Calculated properties

- ZrRaO3 (Pm-3m, no. 221), (110) facet: r2SCAN meta-GGA surface energy 1.36 J m⁻²
- Y16TiRh15 (Fm-3m), (100) surface: r2SCAN meta-GGA surface energy 1.61 J m⁻²
- Pt2Ge3 (Pnma): r2SCAN meta-GGA G 64 GPa, tensile modulus 166 GPa
- Ba2HoCl7 (P21/c): HSE06 hybrid DFT (remark: 4f levels left out) calculated smallest valence-to-conduction band separation at the same k-point 6.37 eV, calculated E_g^SOC 6.23 eV
- M'-fergusonite holmium orthotantalate, (010) facet: r2SCAN+rVV10 (remark: 4f levels left out) electron affinity at the semilocal level 3.45 eV, semilocal ionization energy 8.02 eV
- AlCo3Fe2 (Cmmm, no. 65): r2SCAN meta-GGA mean energy for a set of vacant lattice sites 1.81 eV
- HgCd3Pb2 (R-3m), (10-14) surface: r2SCAN meta-GGA work function Φ 3.92 eV
- Zn3Y2Si (Pmc21, no. 26): r2SCAN meta-GGA mass density 5.71 g/cm³, energy relative to competing phases 14 meV atom⁻¹, E_coh per atom 3.46 eV atom⁻¹, density of states at the Fermi level 0.27 per eV per atom
- Gd3Ni6Sn2 (Im-3m): r2SCAN meta-GGA bulk modulus K 101 GPa
- VTaC (P21/m, no. 11), (001) facet: r2SCAN meta-GGA work function Φ 4.85 eV
- Zn2HgS3 (Fdd2, no. 43), (100) facet: r2SCAN+rVV10 surface energy 0.55 J m⁻²
- ScAl3N4 (Cm), interstitial Zn: the study of a defect (r2SCAN, against HSE06's band edges) defect formation energy at mid-gap under the most favorable growth conditions 3.67 eV, interstitial E_f at E_F = E_g/2 (elemental chemical potential) 3.67 eV
- WC-type niobium(III) nitride (P-6m2, no. 187): r2SCAN meta-GGA G 226 GPa, tensile modulus 553 GPa; vs measured: NbN (hexagonal epsilon-NbN, P63/mmc): shear modulus 200.5 GPa (ceramic, 300 K, ultrasonic interferometry); NbN (ε, hexagonal, P63/mmc): Young's modulus 480 GPa
- NiCoSi4 (P4/mmm, no. 123), (112) facet, spin-restricted: r2SCAN meta-GGA work function Φ 5.04 eV
- Pb2HfZrO6 (Cm), (310) surface: r2SCAN meta-GGA surface energy 1.09 J m⁻²
- GaMg3N (Pm-3m, no. 221): r2SCAN meta-GGA magnetic moment 0.00 μ_B/atom
- 1T'-TaTe2 (C2/m): optB86b-vdW mean atomic volume 26.3 Å3/atom; vs measured: volume 26.32 Å³/atom (diffraction)
- As2Te2S (R-3m, no. 166), point defect Ru_{As}: the study of a defect in HSE06 (with r2SCAN+rVV10's lattice and size correction) donor level below the CBM (HSE06) 0.80 eV, E_A − E_VBM of the defect (HSE06) 0.20 eV
- PbAl12 (I4/mmm, no. 139), (111) facet: r2SCAN meta-GGA surface energy 0.81 J m⁻²
- Ga2ZnGeN4 (Pmn21, no. 31): r2SCAN+rVV10 enthalpy of formation -0.54 eV atom⁻¹
- AlAgTeS (I212121, no. 24), (110) facet: r2SCAN meta-GGA surface energy 0.39 J m⁻²
- Mo4Ti (I4/m, no. 87): r2SCAN meta-GGA mean surface energy of the equilibrium morphology 2.96 J m⁻², particle flatness (Wulff model) 1, degree of elongation of the equilibrium particle shape 1, equilibrium morphology sphericity 0.96, E_form (5 nm NP) 0.243 eV atom⁻¹
- Co2HfGa (Fm-3m): r2SCAN meta-GGA maximum magnetic moment on an individual atom 1.21 μB, J_s 0.00 T, abs((N_↑ − N_↓)/(N_↑ + N_↓)) at E_F 0.00 %, energy by which FM order is favored over the best competing order -54 meV per magnetic atom; vs measured: saturation moment per atom 0.15 μB
- Sr7CaCu16Si8Se32 (P1): r2SCANh magnetic moment 0.00 μ_B/atom